We ran DFT (PBEsol) on hexagonal NbTaRuC (#187) and found that its resistivity ρ at 300 K is 41 μΩ·cm.

When hexagonal Au2Cu3In (#189) is calculated with r2SCAN meta-GGA, the density of electronic states g(E) within roughly 0.2 eV on either side of the Fermi level is 0.326 states/eV per atom, the unscreened plasma energy averaged over polarisation directions is 7.732 eV, the in-plane Drude plasma frequency is 7.445 eV, the ħω_p,c is 8.277 eV, the ρ_0λ averaged over transport directions is 8.895 10⁻¹⁶ Ω m² and the ab-plane ρ × λ is 9.292 10⁻¹⁶ Ω m².

We ran BEEF-vdW on AuGeTe4 (C2/m) (+2.4% biaxial strain in the (010) plane) and found that its V/N is 30 Å³/atom.

When trigonal GeSiCSn (#156) (at 15 GPa) is calculated with PBEsol+SOC, the density of electronic states g(E) within roughly 0.2 eV on either side of the Fermi level is 0.066 states/eV per atom.

We ran r2SCAN meta-GGA on TaRhIr2 (P4/mmm) and found that its calculated density is 18.81 g/cc, its average distance from each atom to its closest neighbor is 2.749 angstrom, its lattice constant a is 3.903 angstrom, its length of lattice vector c is 3.874 angstrom and its average nearest-neighbor distance at the 12-coordinate Ir site is 2.753 angstrom.

When trigonal TiWN (#157) is calculated with HSE06 hybrid DFT, the computed band gap is 0.0 eV.

When orthorhombic CdBeSSe (#31) is calculated with HLE16, the direction-averaged optical dielectric constant is 4.790 and the orientationally averaged refractive index in the long-wavelength limit is 2.188.

We ran r2SCAN meta-GGA on monoclinic ordered Sb2Se0.5Te2.5 (#12) and found that its V/N is 34 Å³/atom.

When tetragonal Mg2Rh4GaSi (#123) is calculated with DFT (PBEsol), the formation energy is -0.8 eV/atom.

We ran WC on tetragonal TaAg2Ga3 (#99) and found that its computed band gap is 0.0 eV.

When CaMgPb (Pnma) is calculated with DFT-LDA, the V/N is 26 Å³/atom.

When tetragonal SnHg4Se5 (#82) (on the lattice of SnCd4Se5) is calculated with LMBJ, the computed band gap is 1.0 eV.

When BaS3 (P-421m) is measured, the band gap is 2.6 eV (film, 295 K, optical transmission). We ran PBEsol+D3(BJ) on BaS3 (Aea2) (+2.4% uniaxial strain along [010], other dimensions held) and found that its computed band gap is 1.0 eV.

When tetragonal Hf4PtCu (#123) is calculated with TPSS, the density of electronic states g(E) within roughly 0.2 eV on either side of the Fermi level is 0.597 states/eV per atom.

We ran HLE17 on Cd4STe3 (P3m1) and found that its computed minimum direct energy gap is 1.056 eV.

We ran PET-OMat-S (machine-learned potential) on tetragonal WAl2Cu (#123) and found that its single-crystal elastic constant C44 is 53.06 GPa, its Hill-averaged Poisson ratio is 0.400, its isotropic aggregate V_P is 4.718 km/s, its S-wave velocity of the polycrystalline material is 1.930 km/s and its elastic-constant Debye temperature T_D is 267.1 K.

We ran HSE06 hybrid DFT on rhombohedral Ga2Al2P3Sb (#160) and found that its formation energy is -0.5 eV/atom.

When monoclinic K2TlInBr4 (#10) is calculated with mTASK (remark: doubtful), the direction-averaged hole mass m_h (harmonic mean) is 2.345 m₀.

When tetragonal Ti5MoSi2 (#115) is calculated with DFT (PBEsol), the single-crystal elastic constant C33 is 299.4 GPa, the single-crystal elastic constant C44 is 47.06 GPa, the Hill-averaged Poisson ratio is 0.327, the isotropic aggregate V_P is 6.631 km/s, the S-wave velocity of the polycrystalline material is 3.360 km/s and the elastic-constant Debye temperature T_D is 456.3 K.

When hexagonal Y3ZnNiCuAl3 (#174) is calculated with PET-OMat-S (machine-learned potential), the V/N is 19 Å³/atom.

We ran HSE06 hybrid DFT on orthorhombic SrNi2SiGe (#42) and found that its V/N is 17 Å³/atom.

When rhombohedral Ca2Co3Cu (#166) is calculated with HSE06 hybrid DFT, the net magnetization is 0.7 μB/atom.

When rhombohedral ordered Mg0.5Zn0.5Te (#160) is calculated with PBEsol on HSE06 bands + SOC, the direction-averaged μ_e at 300 K is 674.8 cm²/(V s), the μ_e in the basal plane at 300 K is 733.2 cm²/(V s), the c-axis electron mobility at 300 K is 557.9 cm²/(V s), the hole mobility μ_h at 300 K (averaged over directions) is 65.48 cm²/(V s), the basal-plane hole mobility at 300 K is 76.59 cm²/(V s) and the μ_h along c at 300 K is 43.24 cm²/(V s).

We ran r2SCAN meta-GGA on rhombohedral Nb2V3Al (#166) (remark: doubtful) and found that its resistivity ρ at 300 K is 111 μΩ·cm.

We ran PET-MAD-S 1.6+D3(BJ) (machine-learned potential) on trigonal ordered Cd0.125Zn0.875Te (#156) and found that its bulk modulus B_0 is 48 GPa.

We ran DFT (PBEsol) on Na2SnMg2Te4 (C2/m) and found that its bulk modulus B_0 is 21 GPa.

We ran DFT-LDA on cubic Ba2MnTeO6 (#225) (remark: not the ground state; doubtful: it includes the strain energy of another functional's geometry) and found that its formation energy is -2.3 eV/atom.

We ran r2SCAN meta-GGA on tetragonal Ga3P2As (#119) (-2% biaxial strain in the (001) plane) and found that its ε_⊥ (normal to the (001) plane) is 1.701 %.

When rhombohedral In5N4 (#166) (on the lattice of Sc5N4) is calculated with r²SCAN+D3(BJ) (remark: without LO-TO splitting), the top zone-centre optical mode is 613 cm⁻¹.

We ran r2SCAN meta-GGA on AuCu4InSn2 (Pmm2) and found that its density of electronic states g(E) within roughly 0.4 eV on either side of the Fermi level is 0.399 states/eV per atom and its frequency of the highest optical mode at Γ in the computed cell is 236.9 cm⁻¹.

When trigonal Cd6Te5Se (#157) is calculated with DFT (PBEsol) (remark: doubtful), the static dielectric constant κ is 11.

When monoclinic La6Sb3Se2S (#12) is calculated with MACE-MPA-0 (machine-learned potential), the G_H is 33.72 GPa, the modulus of elasticity (Hill average) is 84.98 GPa, the frequency of the highest optical mode at Γ in the computed cell is 186.8 cm⁻¹, the mixing enthalpy with respect to P4/mmm La2SbSe and P4/mmm La2SbS is -0.280 meV/atom, the Hill-averaged Poisson ratio is 0.260 and the isotropic aggregate V_P is 4.122 km/s.